First-principles data

formula; symmetry; system; functional; remark; result; experiment
Cs5P5Se12; P-4; -; PBE0; -; theoretical direct gap Eg^dir 3.24 eV; optical gap = 2.17 eV (approximate, absorption edge)
green phase CuTm2BaO5; -; -; r2SCAN+D3; 4f levels left out; theoretical direct gap Eg^dir 1.59 eV; -
Ni12LaB6; Cmc21, orthorhombic; -; RPBE; -; "speed of sound for longitudinal waves 6.29 km s⁻¹; transverse speed of sound 3.45 km s⁻¹; Debye temperature 520 K"; -
Si; -; -; PBE+D3; -; high-frequency dielectric constant 12.9; electronic permittivity = 12 (diamond)
langbeinite-type Tl2Cd2S3O12; -; -; r2SCANh; -; E_form -1.50 eV atom⁻¹; -
AlI3; P21/c; -; r2SCAN-L; -; "lattice parameter along the a axis 9.782 angstrom; cell parameter along the b axis 6.265 angstrom; lattice parameter c 12.176 angstrom; β angle 108.04 deg"; -
Ba2YGaTe5; Cmc21; -; r2SCAN+rVV10; -; "lattice parameter along the a axis 4.467 angstrom; cell parameter along the b axis 20.160 angstrom; lattice parameter c 14.149 angstrom"; a = 4.441, b = 20.035, c = 14.053 Å (153 K, diffraction, on the paper's own axes)
YbPO4; I41/amd, tetragonal; -; B3LYP; -; volume per atom 11.9 Å3/atom; volume = 11.52 Å³/atom (diffraction)
Ni; Fm-3m; -; vdW-DF2; -; bulk modulus B0 156 GPa; bulk modulus = 180 GPa (fcc)
EuF2; Fm-3m, cubic; -; r2SCAN+D3; -; lattice parameter along the a axis 5.788 angstrom; a = 5.808 Å (fluorite type (C1))
rhombohedral LaAlO3; R-3c; -; rev-vdW-DF2; -; bulk modulus B0 190 GPa; bulk modulus = 195.8 GPa (average of Carpenter et al.'s measured elastic constants)
In2Te3; Imm2; -; r2SCANh; -; E_form -0.48 eV atom⁻¹; In2Te3 (F-43m): formation enthalpy = -47 kcal/mol, or -0.408 eV/atom (298 K)
spinel Cr2ZnO4; -; -; PBE+D3; -; bulk modulus B0 186 GPa; bulk modulus = 183.1 GPa (spinel)
KSb5S8; Pc, monoclinic; -; HSE06+D3; -; volume per atom 24.1 Å3/atom; -
scacchite (MnCl2); -; -; HSEsol; -; "lattice parameter along the a axis 3.660 angstrom; lattice parameter c 18.744 angstrom"; a = 3.711, c = 17.59 Å (scacchite, 298 K, X-ray diffraction)
Nb4Sr5O15; P-3c1, trigonal; -; r2SCAN+rVV10; -; crystal cohesive energy 6.59 eV atom⁻¹; -
Re4Si7; Cm; -; revTPSS; -; "lattice parameter along the a axis 23.010 angstrom; cell parameter along the b axis 3.119 angstrom; lattice parameter c 8.286 angstrom; β angle 92.51 deg"; -
pyrite-type PtSb2; Pa-3; -; LAK; -; "elastic stiffness c33 206 GPa; elastic stiffness c44 48.6 GPa; elastic stiffness c66 48.6 GPa"; C44 = 59 GPa (pyrite, single crystal, 298 K, ultrasonic pulse-echo)
zircon-type VTbO4; -; -; DFT-r2SCAN; 4f levels left out; theoretical bandgap energy 3.34 eV; -
CePO4; P21/c, monoclinic; -; DFT-HSE06; -; theoretical bandgap energy 4.64 eV; -
α-SnO; -; -; r2SCANh; -; E_form -1.33 eV atom⁻¹; formation enthalpy = -286 kJ/mol (tetragonal)
A15 GaV3; -; -; RPBE; -; volume per atom 14.0 Å3/atom; -
NdPO4; P21/c; -; MS2; 4f levels left out; theoretical direct gap Eg^dir 6.18 eV; -
beta-UO3; P21; -; HSE06+D3; it relaxed far from the starting structure; "lattice parameter along the a axis 4.069 angstrom; cell parameter along the b axis 14.082 angstrom; lattice parameter c 10.022 angstrom; β angle 99.83 deg"; -
rock salt LaS; Fm-3m, cubic; -; optB88-vdW; -; "elastic stiffness c33 203 GPa; elastic stiffness c44 22.1 GPa; elastic stiffness c66 22.1 GPa"; -
SbSeI; Pnma; on the r2SCAN+rVV10 structure; G0W0@PBE; -; theoretical direct gap Eg^dir 2.09 eV; -
defect chalcopyrite In2HgTe4; -; -; MS2; -; E_form -0.26 eV atom⁻¹; -
CsCl-type TlBr; -; -; LAK; -; "elastic stiffness c33 40.6 GPa; elastic stiffness c44 7.3 GPa; elastic stiffness c66 7.3 GPa"; C44 = 7.57 GPa (cubic, single crystal, 298 K)
CdCl2-type NiCl2; R-3m, rhombohedral; -; revPBE+D3; D3 may have made this false; E_form -0.72 eV atom⁻¹; formation enthalpy = -1.05 eV/atom (trigonal, 298 K)
ThOSe; P4/nmm; -; r2SCAN+D4; -; volume per atom 19.1 Å3/atom; volume = 19.10 Å³/atom (diffraction)
scheelite-type BaWO4; I41/a; on the r2SCAN structure; QSGW; -; theoretical direct gap Eg^dir 8.64 eV; -
chalcopyrite InCuSe2; I-42d, tetragonal; -; revTPSS; -; "polycrystalline shear modulus G 20.3 GPa; Young's modulus (isotropic average) 54.6 GPa; Poisson's ratio of a randomly oriented polycrystal 0.345; elastic stiffness c11 74.2 GPa; elastic stiffness c12 50.7 GPa; elastic stiffness c13 51.0 GPa"; shear modulus = 21.81 GPa (polycrystal, 295 K, from pulse-echo speeds of sound), Young's modulus = 68.8 GPa (chalcopyrite, ultrasound), Poisson's ratio = 0.35 (polycrystal, 295 K, from pulse-echo speeds of sound)